DFT results

Compound & Space group & System & observed & Method & Remark & Result \\
\hline
BaO3Sb & C2/m & under uniaxial strain of +1.5% in the [001] direction & unstrained BaO3Sb (breathing-distorted cubic perovskite, Fm-3m): smallest direct gap 2.54 eV (powder, 300 K, diffuse reflectance spectroscopy) & HSE06 hybrid DFT & - & computed smallest direct gap 2.703 eV; strain energy per atom 1.708 meV atom⁻¹; tension-positive uniaxial stress 2.536 GPa \\
O10Pb4Zr3 & I4/mmm & - & - & GGA-PBEsol & - & formation energy from the elements -2.32 eV per atom \\
Al2Cd2Se3Te2 & P-3m1 & +1.5% isotropic strain within the (0001) plane & - & HSE06+D3 & - & computed VBM–CBM gap 1.86 eV \\
CoO6WY2 & R-3 & - & - & PET-OMat-S (machine-learned potential) & without LO-TO splitting & highest-frequency Γ mode without LO–TO splitting 703 cm^-1 \\
Al2Ga6N5Sb3 & R3m & - & - & r2SCAN meta-GGA & - & DOS within ~0.4 eV of EF 0.155 states/eV per atom \\
Au3Co & I4/mmm & - & - & DFT-LDA & not the ground state & magnetic moment per atom 0.41 Bohr magnetons per atom \\
RbCsSc2S4 & P-6m2 & - & - & r2SCAN meta-GGA & - & computed smallest direct gap 2.934 eV \\
HgPb3Te4 & P4/mmm & - & - & rMS-RPBEl & - & formation energy from the elements -0.26 eV per atom \\
C5H8Se3 & C2/c & keeping the C5H8Te3 lattice & - & r²SCAN+D3(BJ) & - & effective mass of electrons 2.64 m0 \\
Heusler AlCu2Ti & - & - & - & DFT-LDA & - & DOS within ~0.2 eV of EF 0.435 states/eV per atom; ⟨vF⟩ 4.841 10⁵ m/s \\
FMgPPb & P4/nmm & - & - & DFT-LDA & - & effective mass of electrons 1.10 m0 \\
Ba2Au2Zn & C2/m & - & - & r2SCAN meta-GGA & - & cell parameter a 12.15 Å; lattice parameter b 4.571 Å; c-axis lattice parameter 12.24 Å; D_calc 8.003 g/cc; mean NN distance 2.956 Å; angle between the a and c axes of the conventional cell 116.4 deg \\